[PET-MAD-S 1.6 (machine-learned potential)] tetragonal LaNi2Si2 (I4/mmm) (remark: without LO-TO splitting): highest-frequency Γ mode without LO–TO splitting = 332 cm-1
[GGA-PBEsol] monoclinic GeSiCSn (Cm), pressurized to 5 GPa: average volume per atom = 17 A^3/atom
[DFT-LDA] trigonal HfZr3Se8 (P-3m1), biaxially strained by +1.5% in the (0001) plane: strain energy = 4.169 meV/atom, mean in-plane normal stress in the tension-positive convention = 1.961 GPa
[r2SCAN meta-GGA] C54 TiSi2 (Fddd), +1.5% biaxial strain in the (001) plane: N(E) within ~0.2 eV of EF = 0.342 states/eV per atom
[GGA-PBEsol] Cu6Hg3As4S12 (R3), -2% uniaxial strain along [0001]: average volume per atom = 20 A^3/atom; vs experiment: unstrained Cu6Hg3As4S12 (R3): volume 20.31 Å³/atom (diffraction)
[GGA-PBEsol] SnYSbTe4, two-dimensional structure, in the SnBiSbTe4 lattice (remark: doubtful): conduction band minimum below the vacuum level = 5.2 eV
[GGA-PBE] PbPtAs2 (R3m), at 4 GPa: N(E) within ~0.2 eV of EF = 0.459 states/eV per atom, Fermi-surface average of vF = 5.952 10⁵ m/s
[GGA-PBEsol] monoclinic In4Ga2PAs5 (C2): shortest bond length from As to its first coordination sphere = 2.484 Å, distance from As to its farthest first-shell neighbor = 2.623 Å
[GGA-PBE] cubic Sc8Zr3Fe4 (Fm-3m): largest atomic spin magnetic moment = 0.710 μ_B
[rVV10] tetragonal Ge3HfSn2O9 (P4mm): D_calc = 6.181 g/cc, average nearest-neighbor distance = 2.087 Å, unit-cell parameter a = 4.057 Å, cell parameter along the c axis = 12.69 Å, average distance from the Sn site to the atoms in its nearest-neighbour shell = 1.971 Å
[GGA-PBEsol] cubic Sn3SiGe4 (P-43m), biaxially strained by -1.2% in the (001) plane: D_calc = 5.355 g/cc, average nearest-neighbor distance = 2.505 Å, shortest bond length from Si to its first coordination sphere = 2.438 Å, distance from Si to its farthest first-shell neighbor = 2.438 Å, strain perpendicular to the (001) plane = 1.079 %
[GGA-PBEsol] monoclinic Ru2GeSi (P2_1), ε_[001] = -0.8%, uniaxial: distance from Ru to its farthest first-shell neighbor = 2.953 Å, avg. transverse strain εT = 0.295 %
[EAM (force field)] tetragonal W2CoAl5 (P4/mmm): average volume per atom = 16 A^3/atom
[DFT-LDA] SnSi3 (P-4m2), on the lattice of GeSi3: computed band gap Eg = 0.0 eV
[GGA-PBE] Ba4MgZnAs4 (I222): enthalpy of formation = -1.0 eV/atom
[SevenNet-0 (machine-learned potential)] trigonal CaCd2As2 (P-3m1), biaxially strained by -1.5% in the (0001) plane: strain energy = 2.963 meV/atom, mean in-plane normal stress in the tension-positive convention = -1.264 GPa
[r2SCAN+SOC] tetragonal CaTiO3 (P4mm): average volume per atom = 12 A^3/atom; vs experiment: CaTiO3 (Pnma): volume 11.17 Å³/atom (diffraction)
[revPBE+D3(BJ)] R8 Sn: N(E) within ~0.2 eV of EF = 0.200 states/eV per atom
[GGA-PBE] L12 Pt3Fe (Pm-3m): net magnetization = 1.1 μB per atom; vs experiment: Pt3Fe (disordered, Fm-3m): saturation moment per atom 1 μB (disordered by plastic deformation, 24.9 at.% Fe)
[DFT-LDA] tetragonal Ta2Si (I4/mcm), (100)-plane biaxial strain: +2%, cell clamped out of plane: frequency of the lowest Γ-point optical mode (negative values denote imaginary frequencies) = 97.56 cm-1
[DFT-LDA] orthorhombic Pt2GeSi (Pmc2_1): unit-cell parameter a = 3.616 Å, cell parameter along the b axis = 11.92 Å, cell parameter along the c axis = 5.647 Å, D_calc = 13.40 g/cc, average nearest-neighbor distance = 2.432 Å, shortest bond length from Si to its first coordination sphere = 2.401 Å
[PET-OMat-S (machine-learned potential)] tetragonal SrTiO3 (I4/mcm), -0.75% biaxial strain in the (001) plane (remark: without LO-TO splitting): highest-frequency Γ mode without LO–TO splitting = 799 cm-1; vs experiment: unstrained SrTiO3 (cubic perovskite, Pm-3m): highest zone-centre phonon 544 cm⁻¹ (single crystal, 300 K, infrared ellipsometry)
[PET-OMAD-S (machine-learned potential)] CdZnTe2 (P-4m2): average volume per atom = 31 A^3/atom
[r2SCAN meta-GGA] PdNi3Si4 (Pm), +1.2% uniaxial strain along [001]: N(E) within ~0.2 eV of EF = 0.266 states/eV per atom, strain energy = 1.030 meV/atom, uniaxial stress (tension positive) = 2.057 GPa